Simulation summary

When BiFe$_{2}$O$_{6}$Sc (space group R3) (ferromagnetically ordered) is calculated with HSE06, the net spin moment is 0.60 μB per atom. We ran PBE on O$_{3}$PbTi (space group R32) and found that its reciprocal of the direction-averaged inverse hole effective mass is 0.463 m0. When Mg$_{4}$O$_{8}$SiSn (space group F$\bar{4}$3m) is calculated with PBE+D3, the volume per atom is 10.8 A^3/atom. When BaBi$_{2}$Co$_{2}$O (space group P4/mmm) is calculated with PBE, the formation energy from the elements is -0.30 eV/atom. We ran PBEsol on Al$_{5}$GaN$_{6}$ (space group P31m) and found that its formation energy from the elements is -1.37 eV/atom. We ran PBEsol on CdLiPtSn (space group F$\bar{4}$3m) and found that its volumetric mass density is 10.44 g/cm³, its mean nearest-neighbour distance is 2.818 Å, its cell length a is 6.508 Å and its ⟨d$_{NN}$⟩ (Cd site, 8-fold coordination) is 2.818 Å. We ran TPSS on PbSi4C3Ge2 (space group R3m) and found that its N(E) within ~0.2 eV of E$_{F}$ is 0.166 states/eV per atom. When ordered CoSi$_{0.5}$Ge$_{0.5}$ (space group P4/mmm) (under uniaxial strain of -2% in the [110] direction) is calculated with PET-OMat-S (machine-learned potential), the volume per atom is 11.6 A^3/atom. When CInMn$_{3}$ (space group Pm$\bar{3}$m) is calculated with PBE (remark: doubtful), the volume per atom is 13.2 A^3/atom. When ZrCl4 (space group P2/c) (+1.2% biaxial strain in the (010) plane) is calculated with HSE06@PBE, the theoretical lowest direct band-gap energy E$_{dir}$ is 5.218 eV. We ran PET-OMat-S (machine-learned potential) on BaO$_{6}$SrZr$_{2}$ (space group I4/mmm) and found that its volume per atom is 14.9 A^3/atom. When ordered PbI$_{0.25}$Cl$_{1.75}$ (space group Pm) is calculated with vdW-DF-cx, the volume per atom is 27.2 A^3/atom. When Ba$_{2}$CdMnO$_{4}$ (space group P4/mmm) ((001)-plane biaxial strain: +2.4%) is calculated with PBEsol, the net spin moment is 0.00 μB per atom. We ran HSE06@PBE on AsBInP (space group Pmn2$_{1}$) ((001)-plane biaxial strain: -0.8%) and found that its theoretical lowest direct band-gap energy E$_{dir}$ is 0.857 eV. When BaO$_{6}$SrTi$_{2}$ (space group I4mm) (shear strain of +4.5% between the [001] and [100] directions) is calculated with mBJ, the m$_{e}$* is 1.13 m0. We ran PBEsol on cubic perovskite O$_{3}$SrTi (under uniaxial strain of -1% in the [001] direction) (remark: without LO-TO splitting) and found that its highest optical phonon frequency at Γ is 554 cm^-1. Experimentally, unstrained O3SrTi (cubic perovskite, Pm-3m) has a highest zone-centre phonon of 544 cm⁻¹ (single crystal, 300 K, infrared ellipsometry). When cubic H$_{2}$Lu ((001)-plane biaxial strain: -3%) is calculated with PBEsol, the volume per atom is 9.9 A^3/atom. Measurements on unstrained H2Lu (Fm-3m) find a volume of 10.62 Å³/atom (diffraction). When In3GaP4 (space group R3m) is calculated with r2SCAN, the volume per atom is 24.4 A^3/atom. When C49 HfSi$_{2}$ (space group Cmcm) is calculated with r2SCAN, the volume per atom is 16.2 A^3/atom. In the lab, HfSi2 (Cmcm) shows a volume of 16.23 Å³/atom (diffraction). When NbVSe4 (space group P-6m2) (on the lattice of NbVS4) is calculated with PBE+D3(BJ), the net spin moment is 0.14 μB per atom. When NbS$_{2}$Se$_{2}$Tl$_{3}$ (space group Fmm2) is calculated with PBEsol, the formation energy from the elements is -0.57 eV/atom. When CoCu$_{2}$ (space group I4/mmm) ((110)-plane biaxial strain: +2%) is calculated with vdW-DF-cx, the N(E) within ~0.2 eV of E$_{F}$ is 0.821 states/eV per atom, the mean Fermi speed is 3.512 10⁵ m/s, the spin polarization around the Fermi energy is -61.01 %, the largest local magnetic moment (spin contribution) is 1.548 Bohr magnetons, the energy difference ΔE with respect to the unstrained lattice is 3.357 meV atom⁻¹ and the average in-plane normal stress (+ tensile, − compressive) is 2.324 GPa. We ran PET-MAD-S 1.6 (machine-learned potential) on 3C-SiC (space group F-43m) (-1% biaxial strain in the (001) plane) and found that its energy difference ΔE with respect to the unstrained lattice is 2.579 meV atom⁻¹ and its average in-plane normal stress (+ tensile, − compressive) is -4.049 GPa. When a 2D slab of SeTeW is calculated with r2SCAN (remark: doubtful), the electron affinity χ is 4.08 eV. We ran PBE on IrPtSi$_{2}$ (space group P2$_{1}$/m) and found that its N(E) within ~0.2 eV of E$_{F}$ is 0.136 states/eV per atom. We ran PBEsol on ScZn2Se3F (space group P-6m2) and found that its theoretical lowest direct band-gap energy E$_{dir}$ is 1.230 eV. When CsSSeTi (space group Pmm2) is calculated with PET-OMat-S (machine-learned potential), the volume per atom is 34.6 A^3/atom. When N$_{3}$P$_{2}$Sc$_{5}$ (space group R$\bar{3}$m) is calculated with PET-OMat-S (machine-learned potential), the G$_{VRH}$ is 88.60 GPa, the E$_{Hill}$ is 221.3 GPa, the C11 is 239.0 GPa, the C12 is 97.42 GPa, the C13 is 92.78 GPa and the C33 is 279.0 GPa. We ran PBE on O$_{6}$SnSr$_{2}$Ti (space group P4/mmm) and found that its volumetric mass density is 5.576 g/cm³, its mean nearest-neighbour distance is 2.145 Å, its cell length a is 4.031 Å, its lattice constant c is 8.024 Å and its ⟨d$_{NN}$⟩ (Sr site, 12-fold coordination) is 2.846 Å. We ran PET-OMat-S (machine-learned potential) on CoNiSnZn (space group P4mm) ((001)-plane biaxial strain: +2.4%) and found that its energy difference ΔE with respect to the unstrained lattice is 7.825 meV atom⁻¹ and its average in-plane normal stress (+ tensile, − compressive) is 3.906 GPa. We ran r2SCAN0 on LuO$_{4}$Ta (space group Cmmm) and found that its theoretical VBM–CBM gap is 5.34 eV. We ran LDA on CdPbBi2 (space group P-4m2) (on the lattice of CdGeBi2) and found that its mean nearest-neighbour distance is 3.118 Å and its ⟨d$_{NN}$⟩ (Pb site, 8-fold coordination) is 3.118 Å.